{"compound": "Pt2Mo-type VNi2", "space_group": "Immm", "system": "(110) face, film thickness 10.2 Å", "method": "MACE-MPA-0 (machine-learned potential)", "surface energy [J/m2]": 2.3}
{"compound": "tetragonal Ba2TiPbO6", "space_group": "P4mm", "method": "DFT-r2SCAN", "calculated widest gap near the Fermi level [eV]": 1.442, "calculated gap between filled and empty levels [eV]": 1.442}
{"compound": "Ga2AlAs3", "space_group": "P1", "system": "neutral Al vacancy (site 1 of 2), 24-atom cell, from the pure elements", "method": "DFT-PBE", "remark": "doubtful", "formation energy [eV]": 3.5}
{"compound": "tungstenite (WS2)", "space_group": "P6_3/mmc", "system": "2D sheet, 1 ML", "method": "LAK", "electron affinity [eV]": 3.8, "experiment": "WS2 (R3m): electron affinity 3.62 eV (film, 1 layer, inverse photoemission with UPS)"}